Simulation summary

We ran DFT (LDA) on In2NP [R3m] and found that its formation energy is -0.03 eV/atom.
We ran rSCAN on NbWTi2O8 [Pm] (remark: doubtful: it includes the strain energy of another functional's geometry) and found that its formation energy is -2.89 eV/atom.
We ran LAK on Hg4SSe2Te [P3m1] (remark: doubtful: it includes the strain energy of another functional's geometry) and found that its formation energy is 0.00 eV/atom.
When YHfNO2 [Pmma] is calculated with DFT (r2SCAN), the formation energy is -2.89 eV/atom.
We ran DFT-PBE on Cd3Zn3S5Te [P3m1] and found that its formation energy is -0.63 eV/atom.
When Ca2BiNbO6 [Amm2] is calculated with SevenNet-0+D3(BJ) (machine-learned potential), the formation energy is -2.40 eV/atom.
When Sr2TiNbSe6 [P-3m1] is calculated with DFT (LDA), the formation energy is -1.32 eV/atom.
We ran SevenNet-l3i5+D3(BJ) (machine-learned potential) on AuAsP2S7 [C2] and found that its formation energy is -0.17 eV/atom.
When Li7Cu2N3 [R-3m] is calculated with PBE+D3, the formation energy is -0.43 eV/atom.
As measured, HfTiO4 (orthorhombic alpha-PbO2 type, disordered, Pbcn) has a formation enthalpy of -2034 kJ/mol (powder, 298 K, oxide-melt solution calorimetry with tabulated oxide enthalpies). When HfTiO4 (hafnium titanate) [P4/mmm] is calculated with DFT-PBE, the formation energy is -3.04 eV/atom.
We ran PET-OMat-S (machine-learned potential) on Cd2BiCl [P-6m2] and found that its formation energy is -0.36 eV/atom.
We ran DFT (r2SCAN) on Re2FeB2 [P4/mbm] and found that its formation energy is -0.14 eV/atom.